C6H8N2 (P21/c): theory against experiment

Volume: calculated: HSE06+D3 8.901 Å³/atom; r²SCAN+rVV10 8.44 Å³/atom; PET-MAD-S 1.6+D3(BJ) (machine-learned potential) 8.642 Å³/atom; r²SCAN+D3(BJ) 8.53 Å³/atom; rVV10 8.594 Å³/atom; SevenNet-0+D3(BJ) (machine-learned potential) 8.489 Å³/atom | expt.: 9.21 Å³/atom (296 K, diffraction); 9.10 Å³/atom (20 K, diffraction); 9.22 Å³/atom (183 K, diffraction); 9.54 Å³/atom (183 K, diffraction)